Computed values

BeCdSSe in Pmc2₁, no. 26 was studied in r2SCAN+D3(BJ), where its formation enthalpy equals -0.91 eV per atom. ZnPt₅P in P4/mmm, no. 123 was studied in HSE06, where its density of electronic states g(E) within roughly 0.2 eV on either side of the Fermi level equals 0.323 states/eV per atom. Within HSEsol, TeS₂ in R3̄m, no. 166 (uniaxial [112̄0] strain of +2.4%) is found to have a theoretical E_gap of 0.49 eV. Within PET-MAD-S 1.6 (machine-learned potential), InAl₂BSb₄ in Amm2, no. 38 (remark: metallic, and in good metals electrons carry most of the heat; the lattice part leaves out scattering by electrons, so may be too high) is found to have a softest optical mode frequency at q = 0 (negative if unstable) of 34.47 cm^-1, a directionally averaged lattice thermal conductivity κ_L at 300 K of 12.69 W/(m·K) and an average κ_L at 300 K (isotopically pure) of 12.92 W/(m·K). Ag2B2TeS2Se in C2 was studied in HSE06, where its S–neighbour distance averaged over the 2 closest atoms equals 1.920 Å and its Te–neighbour distance averaged over the 2 closest atoms equals 2.330 Å. Within PBEsol, SiO₂ in R32, no. 155 (under 10 GPa) is found to have a softest optical mode frequency at q = 0 (negative if unstable) of -116.8 cm^-1. NaH2N in P-421m (-1.5% biaxial strain in the (001) plane) was studied in LDA (remark: without LO-TO splitting), where its maximum zone-center phonon frequency (no LO-TO splitting) equals 3213 cm^-1. Experiment gives unstrained NaH2N (Fddd) a highest zone-centre phonon of 3258 cm⁻¹ (powder, 295 K, Raman spectroscopy). Within SevenNet-0 (machine-learned potential), Mg2ZrPt4Ge in P4/mmm is found to have a formation enthalpy of -0.81 eV per atom.